First-principles data

Cd2HgS2Se in P3m1, (0001) biaxial strain, ε = -0.8% by HSE06@PBE → calculated minimum vertical band gap 0.924 eV
GeSi2 in Imm2, under 2 GPa by AM05 → calculated minimum vertical band gap 0.949 eV
Ga4B3P7 in Cm, uniaxial strain ∥ [001]: +3%, transverse dimensions constant by LDA → calculated minimum vertical band gap 0.623 eV
ordered Sn0.75Ge0.25O2 in Pmmm, (001) biaxial strain, ε = -0.5% by LDA → calculated minimum vertical band gap 0.543 eV
rutile (titania) by HSEsol → calculated minimum vertical band gap 3.280 eV [measured: smallest direct gap = 3.2 eV (rutile)]
BaPbTi2O6 in Amm2 by LDA → calculated minimum vertical band gap 2.404 eV
ordered In0.5Ga1.5O3 in Cm, (010) biaxial strain, ε = -2% by B3LYP → calculated minimum vertical band gap 3.827 eV [measured: In0.5Ga1.5O3 (alloy, monoclinic beta-Ga2O3 type (dominant), C2/m): band gap = 4.55 eV (film)]
Li4ScNbN4 in P2/m by HSE06 → calculated minimum vertical band gap 1.935 eV
PbSnSeTe in R3m, (0001) biaxial strain, ε = -1.2% by HSE06 → calculated minimum vertical band gap 0.357 eV
ordered WSe1.5Te0.5, nanosheet by PBEsol → calculated minimum vertical band gap 1.501 eV
LaLuO3 in P3m1 by SCAN → calculated minimum vertical band gap 4.863 eV [measured: LaLuO3 (perovskite, Pnma): optical gap = 5.6 eV]
YSbTe2Se, sheet by r2SCAN → calculated minimum vertical band gap 1.409 eV
Na2Zn2SiSe in P4mm, (001) biaxial strain, ε = -1.5% by LDA (remark: doubtful: the gap is so narrow that the bands may be crossed or inverted) → calculated minimum vertical band gap 0.164 eV
K4CdAs2 in R-3m by PBE+D3 → calculated minimum vertical band gap 0.767 eV
ordered Si0.875Ge0.125 in P-43m, (001) biaxial strain, ε = +2.4% by HSE06@PBE → calculated minimum vertical band gap 0.746 eV
GeBi2Te4, sheet, +1% uniaxial strain along a shortest lattice vector by GLLB-SC → calculated minimum vertical band gap 1.817 eV